With Boltzmann equation in r2SCAN+rVV10, with Be's mass set to 24.3, we obtain for Be4Te3Se (P-43m) (temperature: 300, mass of: Be, mass: 24.3) an off-diagonal share of the phonon thermal conductivity at 300 K from r2SCAN Boltzmann transport with one atomic species assigned a different mass of 0.00 %, a 4-phonon to total scattering rate ratio τ_4ph⁻¹/τ_tot⁻¹ for heat-carrying modes with one element's mass rescaled (phonon BTE, r2SCAN, 300 K) of 11.0 %, a phonon mean free path at 50% cumulative lattice thermal conductivity at 300 K (BTE, r2SCAN, one element's mass changed) of 191.1 nm, a lattice thermal conductivity along the a axis at 300 K from the Boltzmann transport equation in r2SCAN with the atomic mass of one element changed of 42.82 W m-1 K-1, a κL along b at 300 K (r2SCAN, phonon BTE, modified mass for one element) of 42.82 W m-1 K-1 and a phonon thermal conductivity in the c direction at 300 K from the BTE with r2SCAN force constants and one element assigned a different mass of 42.82 W m-1 K-1.
With r2SCAN, we obtain for rhombohedral lanthanum aluminium oxide (#167) a high-frequency dielectric constant ε∞ (r2SCAN) of 4.40. When it is measured, the electronic permittivity is 4.51 (perovskite, single crystal, FTIR reflectivity with factorized TO-LO fit).
With r2SCAN, we obtain for Sn2Ni2VY (#160) a net magnetization of 0.00 μB per atom.
Calculations on TiHfC2 (#166) with time-dependent r2SCAN yield an energy of the dominant peak in the electron energy-loss spectrum from time-dependent DFT of 23.0 eV.
Calculations on MgLi2O2 (#164) with HSE06 yield a net magnetization of 0.00 μB per atom.
With r2SCAN+rVV10, we obtain for Pb2ZrS4 (Pbam) a crystal density of 6.09 g/cm^3, a formation energy ΔEcp relative to the most competing phases of 24 meV per atom and a cohesive energy Ec of 4.62 eV/atom.
With G0W0@r2SCAN, with spin-orbit coupling where it matters, averaged at 300 K, over all directions, we obtain for Rb3TeSe2 (#189) a ⟨me*⟩ (G₀W₀) of 0.232 mₑ.
Calculations on WNb5 (#65) with r2SCAN yield an incompressibility of 194 GPa.